DFT results

In the lab, ZnS (phase not stated) shows a thermal conductivity of 27 W/(m K) (grade ZnS(m)). zinc sulfide (ZnS) (space group P3m1, No. 156) (calculated at 300 K) was studied in r2SCAN, where its lattice heat conductivity equals 32 W/(m K), its κ_lat without phonon-isotope scattering equals 35 W/(m K), its κ_lat (grain size 100 nm) equals 9.8 W/(m K), its thermal diffusivity α (lattice only) equals 17 mm²/s, its constant-volume heat capacity equals 1.91 MJ/(m³ K) and its specific-heat-weighted anharmonic phonon linewidth in percent of frequency equals 1.8.
Within r2SCAN, magnesium beryllium arsenide (MgBe2As2) (space group P-3m1, No. 164) (calculated at 300 K) is found to have a κ_lat (a axis) of 13 W/(m K), a κ_lat (b axis) of 13 W/(m K) and a lattice thermal conductivity along the c axis of 8.3 W/(m K).
Within r²SCAN+U, silver cobalt fluoride (AgCoF5) (space group C2/c, No. 15) (calculated at 300 K) is found to have a lattice heat conductivity of 2.1 W/(m K), a κ_lat without phonon-isotope scattering of 2.1 W/(m K), a κ_lat (grain size 100 nm) of 1.9 W/(m K), a thermal diffusivity α (lattice only) of 0.79 mm²/s, a constant-volume heat capacity of 2.59 MJ/(m³ K) and a specific-heat-weighted anharmonic phonon linewidth in percent of frequency of 5.9.
calcium aluminum antimonide (Ca5Al2Sb6) (space group Pbam, No. 55) (calculated at 600 K) was studied in r²SCAN+rVV10, where its κ_lat (a axis) equals 0.83 W/(m K), its κ_lat (b axis) equals 0.82 W/(m K) and its lattice thermal conductivity along the c axis equals 1.4 W/(m K).
Sr2ZnSbN (space group P21/m) (at 600 K) was studied in r²SCAN+rVV10, where its κ_lat (a axis) equals 1.5 W/(m K), its κ_lat (b axis) equals 2.0 W/(m K) and its lattice thermal conductivity along the c axis equals 1.1 W/(m K).
lanthanum niobium oxide (LaNbO4) (space group P2/c, No. 13) (calculated at 600 K) was studied in r2SCAN, where its κ_lat (a axis) equals 3.0 W/(m K), its κ_lat (b axis) equals 2.4 W/(m K) and its lattice thermal conductivity along the c axis equals 3.0 W/(m K).
mercury beryllium sulfide (HgBeS2) (space group I-42d, No. 122) (calculated at 300 K) was studied in r2SCAN, where its lattice heat conductivity equals 2.1 W/(m K), its κ_lat without phonon-isotope scattering equals 2.1 W/(m K), its κ_lat (grain size 100 nm) equals 1.5 W/(m K), its thermal diffusivity α (lattice only) equals 1.1 mm²/s, its constant-volume heat capacity equals 1.83 MJ/(m³ K) and its specific-heat-weighted anharmonic phonon linewidth in percent of frequency equals 3.0.
BaNi(SeO4)2 (space group R-3, No. 148) (calculated at 600 K) was studied in r²SCAN+U, where its κ_lat (a axis) equals 1.7 W/(m K), its κ_lat (b axis) equals 1.7 W/(m K) and its lattice thermal conductivity along the c axis equals 1.1 W/(m K).
nickel manganese platinum oxide (Ni2MnPtO8) (space group P2/m, No. 10) (calculated at 600 K) was studied in r²SCAN+U (remark: metallic, and in good metals electrons carry most of the heat; the lattice part leaves out scattering by electrons, so may be too high), where its κ_lat (a axis) equals 6.2 W/(m K), its κ_lat (b axis) equals 9.9 W/(m K) and its lattice thermal conductivity along the c axis equals 7.2 W/(m K).
Within r2SCAN, holmium scandium oxide (Ho3ScO6) (space group R-3, No. 148) (calculated at 300 K) is found to have a κ_lat (a axis) of 13 W/(m K), a κ_lat (b axis) of 13 W/(m K) and a lattice thermal conductivity along the c axis of 11 W/(m K).
barium scandium gallium oxide (Ba2ScGaO5) (space group Imma, No. 74) (calculated at 300 K) was studied in r2SCAN, where its κ_lat (a axis) equals 3.9 W/(m K), its κ_lat (b axis) equals 2.4 W/(m K) and its lattice thermal conductivity along the c axis equals 3.2 W/(m K).
Y3O2F5 (space group Pnma, No. 62) (calculated at 600 K) was studied in r2SCAN, where its lattice heat conductivity equals 1.7 W/(m K), its κ_lat without phonon-isotope scattering equals 1.7 W/(m K), its κ_lat (grain size 100 nm) equals 1.6 W/(m K), its thermal diffusivity α (lattice only) equals 0.57 mm²/s, its constant-volume heat capacity equals 3.05 MJ/(m³ K) and its specific-heat-weighted anharmonic phonon linewidth in percent of frequency equals 6.6.
calcium zinc nickel fluoride (CaZnNiF6) (space group P4_2nm, No. 102) (calculated at 300 K) was studied in r²SCAN+U, where its lattice heat conductivity equals 4.1 W/(m K), its κ_lat without phonon-isotope scattering equals 4.1 W/(m K), its κ_lat (grain size 100 nm) equals 3.4 W/(m K), its thermal diffusivity α (lattice only) equals 1.4 mm²/s, its constant-volume heat capacity equals 2.81 MJ/(m³ K) and its specific-heat-weighted anharmonic phonon linewidth in percent of frequency equals 3.5.
SmPS4 (space group I4_1/acd, No. 142) (calculated at 600 K) was studied in r2SCAN, where its κ_lat (a axis) equals 1.0 W/(m K), its κ_lat (b axis) equals 1.0 W/(m K) and its lattice thermal conductivity along the c axis equals 1.1 W/(m K).
Within r²SCAN+rVV10, Ba2P2Se6 (space group P21/c) (at 300 K) is found to have a κ_lat (a axis) of 0.92 W/(m K), a κ_lat (b axis) of 0.84 W/(m K) and a lattice thermal conductivity along the c axis of 1.3 W/(m K).
CaBi2Ta2O9 (space group Cmc21) (at 300 K) was studied in r2SCAN, where its κ_lat (a axis) equals 0.87 W/(m K), its κ_lat (b axis) equals 1.8 W/(m K) and its lattice thermal conductivity along the c axis equals 1.9 W/(m K).
Within r²SCAN+rVV10, hafnium zirconium sulfide (Hf2ZrS6) (space group C2/m, No. 12) (calculated at 300 K) is found to have a lattice heat conductivity of 9.0 W/(m K), a κ_lat without phonon-isotope scattering of 9.0 W/(m K), a κ_lat (grain size 100 nm) of 4.2 W/(m K), a thermal diffusivity α (lattice only) of 5.5 mm²/s, a constant-volume heat capacity of 1.62 MJ/(m³ K) and a specific-heat-weighted anharmonic phonon linewidth in percent of frequency of 3.6.
Experimentally, CrOCl (Pmmn) has a thermal conductivity of 21.6 W/(m K) (single crystal, in the basal plane, 300 K, frequency-domain thermoreflectance) and a thermal conductivity of 2.18 W/(m K) (single crystal, along c, 300 K, frequency-domain thermoreflectance). CrOCl (space group Pmmn, No. 59) (calculated at 300 K) was studied in r²SCAN+U+rVV10, where its κ_lat (a axis) equals 48 W/(m K), its κ_lat (b axis) equals 35 W/(m K) and its lattice thermal conductivity along the c axis equals 1.9 W/(m K).
spinel CdFe2O4 (space group Fd-3m) (at 300 K) was studied in r²SCAN+U, where its lattice heat conductivity equals 10 W/(m K), its κ_lat without phonon-isotope scattering equals 10 W/(m K), its κ_lat (grain size 100 nm) equals 5.7 W/(m K), its thermal diffusivity α (lattice only) equals 3.7 mm²/s, its constant-volume heat capacity equals 2.78 MJ/(m³ K) and its specific-heat-weighted anharmonic phonon linewidth in percent of frequency equals 2.4.
In experiments on Cu2CoSnSe4 (I-42m), the thermal conductivity is 1.6 W/(m K) (polycrystal, 97% dense, 298 K, laser flash with Dulong-Petit heat capacity). Within r2SCAN, stannite-type Cu2CoSnSe4 (calculated at 300 K) is found to have a lattice heat conductivity of 7.5 W/(m K), a κ_lat without phonon-isotope scattering of 7.6 W/(m K), a κ_lat (grain size 100 nm) of 3.3 W/(m K), a thermal diffusivity α (lattice only) of 4.3 mm²/s, a constant-volume heat capacity of 1.74 MJ/(m³ K) and a specific-heat-weighted anharmonic phonon linewidth in percent of frequency of 1.9.
Bi2Te2S (space group R3m, No. 160) (calculated at 300 K) was studied in r²SCAN+rVV10, where its lattice heat conductivity equals 1.2 W/(m K), its κ_lat without phonon-isotope scattering equals 1.2 W/(m K), its κ_lat (grain size 100 nm) equals 0.92 W/(m K), its thermal diffusivity α (lattice only) equals 0.97 mm²/s, its constant-volume heat capacity equals 1.28 MJ/(m³ K) and its specific-heat-weighted anharmonic phonon linewidth in percent of frequency equals 4.1.
copper iron indium sulfide (Cu2FeInS4) (space group I-42m, No. 121) (calculated at 300 K) was studied in r2SCAN, where its lattice heat conductivity equals 10 W/(m K), its κ_lat without phonon-isotope scattering equals 10 W/(m K), its κ_lat (grain size 100 nm) equals 3.9 W/(m K), its thermal diffusivity α (lattice only) equals 5.4 mm²/s, its constant-volume heat capacity equals 1.92 MJ/(m³ K) and its specific-heat-weighted anharmonic phonon linewidth in percent of frequency equals 2.0.
Within r2SCAN, calcium copper oxide (CaCu2O4) (space group I4_1/a, No. 88) (calculated at 300 K) is found to have a lattice heat conductivity of 17 W/(m K), a κ_lat without phonon-isotope scattering of 17 W/(m K), a κ_lat (grain size 100 nm) of 9.7 W/(m K), a thermal diffusivity α (lattice only) of 5.8 mm²/s, a constant-volume heat capacity of 2.86 MJ/(m³ K) and a specific-heat-weighted anharmonic phonon linewidth in percent of frequency of 0.96.
indium aluminum sulfide (InAlS3) (space group Cmc2_1, No. 36) (calculated at 600 K) was studied in r²SCAN+rVV10, where its κ_lat (a axis) equals 2.3 W/(m K).